Simulation summary

We ran DFT-PBEsol on a neutral S vacancy (next to 1 Cd and 3 Zn) in MgCd2ZnS4 (space group P3m1) (32-atom cell) and found that its average outward movement of the atoms coordinating the defect site is -0.069 Å and its maximum host-atom displacement Δr_max is 0.833 Å.
We ran DFT (LDA) on Zn substituting for Al (site 2 of 2) in Sc2InAl2N5 (space group R3m) (1 in 8) and found that its theoretical widest gap in the density of states around E_F is 1.141 eV and its theoretical energy gap between occupied and unoccupied states is 0.000 eV.
When a 2D sheet of MnBi2Te4 (space group R-3m) (2 layers) is calculated with PBE+D3(BJ), the ionization potential (IP) is 4.56 eV.
We ran DFT-r2SCAN on Y2Sc2AlInN6 (space group Cm) and found that its average electron effective mass is 0.38 mₑ.
We ran HSEsol on a (100)-oriented surface of stishovite (SiO2) (4.2 Å film) and found that its theoretical lowest direct bandgap is 6.607 eV. In the lab, bulk SiO2 (P42/mnm) shows an optical gap of 8.75 eV (single crystal, 290 K, optical absorption threshold).
When PbZrSeS2 (space group Pm) is calculated with DFT-PBE, the theoretical bandgap energy is 0.00 eV.
We ran DFT-r2SCAN on the (100) surface of KLaTi2O6 (space group I-42m) (10.9 Å film) and found that its electron affinity is 3.61 eV.
We ran DFT (LDA) on HfTi2Fe(110) (space group P4/mmm) (8.4 Å film) (remark: doubtful) and found that its average nearest-neighbour interatomic distance is 2.493 Å, its film thickness t from the outermost nuclear positions is 6.285 Å and its separation of the closest pair of atoms is 2.337 Å.
We ran DFT-PBEsol on SrSnN2(100) (space group P4/nmm) (8.0 Å film) and found that its ionization potential (IP) is 3.76 eV.
When hcp Cd(10-10) (12.7 Å film) is calculated with WC (remark: doubtful: it includes the strain energy of another functional's geometry), the surface energy γ is 0.52 J/m^2. In experiments on Cd (phase not stated), the mean surface energy is 0.67 J/m² (573 K).
When neutral V_S (site 1 of 4) in W2MoS4Se2 (space group Cm) (27-atom cell) is calculated with HSE06@PBE, the theoretical widest gap in the density of states around E_F is 0.970 eV and the theoretical energy gap between occupied and unoccupied states is 0.970 eV.
We ran MACE-MPA-0 (machine-learned potential) on neutral V_Ni in Co2NiAl3 (space group P-3m1) (36-atom cell, from the pure elements) and found that its formation energy E_f is 1.27 eV.
We ran RPBE on C_N (site 1 of 8) in SnGe3Si2N8 (space group Pm) (6.25% C) and found that its net spin magnetic moment per cell is 1 Bohr magnetons and its largest on-site spin moment is 0.245 Bohr magnetons.
When a 2D sheet of Ge2BiSb3Te8 (space group Pm) (1 layer) is calculated with HSE06@PBE, the theoretical bandgap energy is 0.69 eV.
We ran PET-OMat-S (machine-learned potential) on Cd3HgMgSe5 (space group Cm) and found that its E_form is -0.66 eV per atom.
We ran DFT-PBE on a slab cut parallel to the (100) plane of TiSe (about 10 Å thick, with S for the outermost Se) and found that its electron work function is 4.70 eV.
We ran HSE06@PBE on neutral V_S in ordered WS0.5Se1.5 (space group P3m1) (24-atom cell) and found that its theoretical widest gap in the density of states around E_F is 0.925 eV and its theoretical energy gap between occupied and unoccupied states is 0.925 eV.
We ran DFT-PBEsol on Zn_In in In (space group I4/mmm) (1 in 27) and found that its near-Fermi-level density of states (DOS, window half-width ≈ 0.4 eV) is 0.429 states/eV per atom.
When neutral Li_i in InGaS3 (space group R32) (30-atom cell, from the pure elements) is calculated with PET-MAD-S 1.6 (machine-learned potential), the formation energy E_f is -1.75 eV.
When the (11-20) surface of wurtzite GaAs (space group P63mc) (10.2 Å film) is calculated with DFT-r2SCAN, the electron affinity is 3.79 eV. Measurements on GaAs (cubic, F-43m) find an electron affinity of 4.07 eV.
We ran DFT-PBE on Hf2Zr3C2N3 (space group Immm) and found that its near-Fermi-level density of states (DOS, window half-width ≈ 0.2 eV) is 0.247 states/eV per atom.
We ran DFT (LDA) on MgGeO3(001) (space group C2/m) (11.8 Å film) and found that its ionization potential (IP) is 7.33 eV.
When Ga substituting for C in Cs2PdC2 (space group P-3m1) (1 in 12) is calculated with HSE06@PBE, the net spin magnetic moment per cell is 1 Bohr magnetons and the largest on-site spin moment is 0.218 Bohr magnetons.
We ran HSEsol on W2Mo2SSe7 (space group P3m1) and found that its theoretical widest gap in the density of states around E_F is 1.057 eV and its theoretical energy gap between occupied and unoccupied states is 1.057 eV.